{"formula": "RhAgPtNiAl4", "sg": "Pmmm", "xc": "HSE12s", "volume [Å³/atom]": 14}
{"formula": "Sr2AgBi", "sg": "P4/mmm", "case": "started as P4/mmm (form 2)", "xc": "N12", "volume [Å³/atom]": 32}
{"formula": "ZrMoSn2S8", "sg": "C2/m", "case": "-2.4% uniaxial strain along [100]", "xc": "PET-MAD-S 1.6 (machine-learned potential)", "volume [Å³/atom]": 23}
{"formula": "Sr2CaBr6", "sg": "C2/m, No. 12", "xc": "PBEsol+D3(BJ)", "volume [Å³/atom]": 32}
{"formula": "SrCaNI", "sg": "R3m", "xc": "HSE06", "volume [Å³/atom]": 25}
{"formula": "Mg4SeSTe2", "sg": "C2, No. 5", "xc": "PBEsol", "volume [Å³/atom]": 28}
{"formula": "MgCd4Te5", "sg": "R3m, No. 160", "xc": "SevenNet-l3i5+D3(BJ) (machine-learned potential)", "volume [Å³/atom]": 34}
{"formula": "ZnMoO3", "sg": "R3c, No. 161", "xc": "PET-OMat-S (machine-learned potential)", "volume [Å³/atom]": 12}
{"formula": "Zn4NiAgGa2", "sg": "P4/mmm", "xc": "SevenNet-l3i5 (machine-learned potential)", "volume [Å³/atom]": 15}
{"formula": "RhRu7", "sg": "Fm-3m, No. 225", "xc": "r2SCAN", "volume [Å³/atom]": 14}
{"formula": "BaBi2ZrO6", "sg": "R3, No. 146", "xc": "MACE-MPA-0+D3(BJ) (machine-learned potential)", "volume [Å³/atom]": 17}
{"formula": "In3GaS4", "sg": "Cm, No. 8", "case": "+1% (100) biaxial strain", "xc": "PET-OMat-S+D3(BJ) (machine-learned potential)", "volume [Å³/atom]": 25}
{"formula": "Ir3Ni2", "sg": "R-3m", "xc": "PBEsol", "volume [Å³/atom]": 13}
{"formula": "C16H6S6", "sg": "C2/c, No. 15", "case": "under an applied pressure of 3 GPa", "xc": "rVV10", "volume [Å³/atom]": 11, "observed": "C16H6S6 (C2/c) at ambient pressure: volume = 12.73 Å³/atom (160 K, diffraction)"}
{"formula": "Sr2ScTaO6", "sg": "P4/mmm, No. 123", "xc": "r2SCAN", "volume [Å³/atom]": 13}
{"formula": "PbZn4Se5", "sg": "I4/mmm", "xc": "optPBE-vdW", "volume [Å³/atom]": 22}
{"formula": "HfWN", "sg": "P4/nmm, No. 129", "xc": "PBEsol", "volume [Å³/atom]": 13}
{"formula": "RuCu3Al4", "sg": "Cmmm, No. 65", "xc": "MACE-MPA-0 (machine-learned potential)", "volume [Å³/atom]": 13}
{"formula": "La2RuScSe6", "sg": "Fm-3m", "case": "at 1 GPa", "xc": "CHGNet 0.3.0 (machine-learned potential)", "volume [Å³/atom]": 24}
{"formula": "ScCoBC", "sg": "Pmc21, No. 26", "xc": "r2SCAN", "volume [Å³/atom]": 11}
{"formula": "Cs4Mg2SnSi", "sg": "Amm2, No. 38", "xc": "PBEsol+D3(BJ)", "volume [Å³/atom]": 40}
{"formula": "BaCdBiF", "sg": "P4/nmm, No. 129", "xc": "r2SCAN", "volume [Å³/atom]": 27}
{"formula": "ZnSnAsP", "sg": "I212121, No. 24", "case": "uniaxial strain ε = +3.6% along [100]", "xc": "PBEsol+U", "volume [Å³/atom]": 24}
{"formula": "Pt3Se4", "sg": "R-3m, No. 166", "case": "under an applied pressure of 1 GPa", "xc": "PET-OMat-S (machine-learned potential)", "volume [Å³/atom]": 21}